At the GGA-PBEsol level, TaReGe in Ima2, #46 (compare: mixture) shows a volume in PBEsol of 15.40 Å³ per atom and a formation energy in PBEsol of -0.225 eV per atom.
According to GGA-PBEsol, CaTmNiGe3 in Cmmm, #65 (compare: mixture) (remark: 4f levels left out) has a volume in PBEsol of 19.31 Å³ per atom and a formation energy in PBEsol of -0.682 eV per atom.
According to GGA-PBEsol, alpha-Pt2Si (compare: elements) has a volume in PBEsol of 15.29 Å³ per atom and a formation energy in PBEsol of -0.749 eV per atom. When Pt2Si (I4/mmm) is measured, the volume is 15.49 Å³/atom (diffraction) and the formation enthalpy is -190 kJ/mol (298.15 K, calorimetry).
At the GGA-PBEsol level, NaC6 in P63/mmc (compare: mixture) shows a volume in PBEsol of 10.64 Å³ per atom and a formation energy in PBEsol of 0.014 eV per atom.
At the GGA-PBEsol level, Sr(OH)F·H2O in Pmc21 (compare: mixture) shows a volume in PBEsol of 9.87 Å³ per atom and a formation energy in PBEsol of -1.990 eV per atom.
According to GGA-PBEsol, NaTiO(BO3) in P-6c2, #188 (compare: mixture) has a volume in PBEsol of 11.51 Å³ per atom and a formation energy in PBEsol of -2.606 eV per atom.
According to GGA-PBEsol, HfMoO4(TeO3) in P3m1 (compare: mixture) has a volume in PBEsol of 15.11 Å³ per atom and a formation energy in PBEsol of -2.103 eV per atom.
At the GGA-PBEsol level, YNi2Ge2 in I4/mmm, #139 (compare: unasked) shows a volume in PBEsol of 15.62 Å³ per atom and a formation energy in PBEsol of -0.759 eV per atom.
According to GGA-PBEsol, CrO2F2 in Fdd2 (compare: mixture) has a volume in PBEsol of 22.22 Å³ per atom and a formation energy in PBEsol of -1.960 eV per atom. Measurements on CrO2F2 (P21/c) find a volume of 12.49 Å³/atom (153 K, diffraction).
According to GGA-PBEsol, Ra2SrMoO6 in I4/m, #87 (compare: mixture) has a volume in PBEsol of 15.94 Å³ per atom and a formation energy in PBEsol of -2.653 eV per atom.
According to GGA-PBEsol, Li2GeO3 in Cmc2_1, #36 (compare: structure) has a volume in PBEsol of 10.61 Å³ per atom and a formation energy in PBEsol of -2.015 eV per atom. Experiment gives it a volume of 10.66 Å³/atom (diffraction).
At the GGA-PBEsol level, ThSnOS2 in P4/nmm, #129 (compare: mixture) shows a volume in PBEsol of 20.15 Å³ per atom and a formation energy in PBEsol of -2.020 eV per atom.
At the GGA-PBEsol level, LiTlO2 in I4_1/amd, #141 (compare: structure) shows a volume in PBEsol of 11.93 Å³ per atom and a formation energy in PBEsol of -1.164 eV per atom.
At the GGA-PBEsol level, Na4SrSI4 in Pmmn, #59 (compare: mixture) shows a volume in PBEsol of 31.27 Å³ per atom and a formation energy in PBEsol of -1.413 eV per atom.
At the GGA-PBEsol level, L12 ScPt3 in Pm-3m (compare: mixture) shows a volume in PBEsol of 15.43 Å³ per atom and a formation energy in PBEsol of -1.066 eV per atom. When it is measured, the volume is 15.50 Å³/atom (diffraction) and the formation enthalpy is -380 kJ/mol.
According to GGA-PBEsol, BaSr2As2 in P-3m1, #164 (compare: mixture) has a volume in PBEsol of 34.96 Å³ per atom and a formation energy in PBEsol of -1.113 eV per atom.
At the GGA-PBEsol level, CaSe·2H2O in P4mm (compare: mixture) shows a volume in PBEsol of 10.90 Å³ per atom and a formation energy in PBEsol of -1.297 eV per atom.
According to GGA-PBEsol, K2Si4S9 in P1, #1 (compare: mixture) has a volume in PBEsol of 22.82 Å³ per atom and a formation energy in PBEsol of -0.827 eV per atom.
According to GGA-PBEsol, AgHgAsTe3 in Cc, #9 (compare: mixture) has a volume in PBEsol of 27.78 Å³ per atom and a formation energy in PBEsol of -0.027 eV per atom.
According to GGA-PBEsol, CaAlF5 in Pnma, #62 (compare: mixture) has a volume in PBEsol of 13.11 Å³ per atom and a formation energy in PBEsol of -3.731 eV per atom. In the lab, CaAlF5 (C2/c) shows a volume of 13.09 Å³/atom (diffraction).
At the GGA-PBEsol level, SrCuAs in P63/mmc (compare: mixture) shows a volume in PBEsol of 21.64 Å³ per atom and a formation energy in PBEsol of -0.815 eV per atom.
According to GGA-PBEsol, Li4In in R-3m, #166 (compare: mixture) has a volume in PBEsol of 17.91 Å³ per atom and a formation energy in PBEsol of -0.225 eV per atom.
According to GGA-PBEsol, SrCd2Si2 in I4/mmm, #139 (compare: mixture) has a volume in PBEsol of 21.81 Å³ per atom and a formation energy in PBEsol of -0.255 eV per atom.
At the GGA-PBEsol level, Hf3Ta2Ge3C in P6_3/mcm, #193 (compare: elements) shows a volume in PBEsol of 15.77 Å³ per atom and a formation energy in PBEsol of -0.807 eV per atom.
At the GGA-PBEsol level, Ba3SrCuO5 in Cmcm, #63 (compare: mixture) shows a volume in PBEsol of 18.13 Å³ per atom and a formation energy in PBEsol of -2.263 eV per atom.
According to GGA-PBEsol, LiLuGe2O6 in P-31c, #163 (compare: mixture) has a volume in PBEsol of 10.14 Å³ per atom and a formation energy in PBEsol of -2.302 eV per atom.
According to GGA-PBEsol, UBC in Pnma, #62 (compare: structure) has a volume in PBEsol of 11.49 Å³ per atom, a formation energy in PBEsol of -0.417 eV per atom and a largest moment on an atom in PBEsol of 0.00 μB.
According to GGA-PBEsol, TaON in P21/m (compare: structure) has a volume in PBEsol of 10.67 Å³ per atom and a formation energy in PBEsol of -1.968 eV per atom. Measurements on TaON (P21/c) find a volume of 10.66 Å³/atom (diffraction).
At the GGA-PBEsol level, Cs2CuVS4 in Fddd, #70 (compare: mixture) shows a volume in PBEsol of 28.20 Å³ per atom and a formation energy in PBEsol of -1.081 eV per atom.
According to GGA-PBEsol, CuMnF4 in I4/mcm, #140 (compare: mixture) has a volume in PBEsol of 11.03 Å³ per atom, a formation energy in PBEsol of -1.851 eV per atom and a largest moment on an atom in PBEsol of 4.17 μB.
According to GGA-PBEsol, KNi2P2 in I4/mmm, #139 (compare: structure) has a volume in PBEsol of 17.86 Å³ per atom and a formation energy in PBEsol of -0.522 eV per atom.
At the GGA-PBEsol level, MgTi2Rh5Pd4 in Pmm2 (compare: mixture) shows a volume in PBEsol of 14.17 Å³ per atom and a formation energy in PBEsol of -0.566 eV per atom.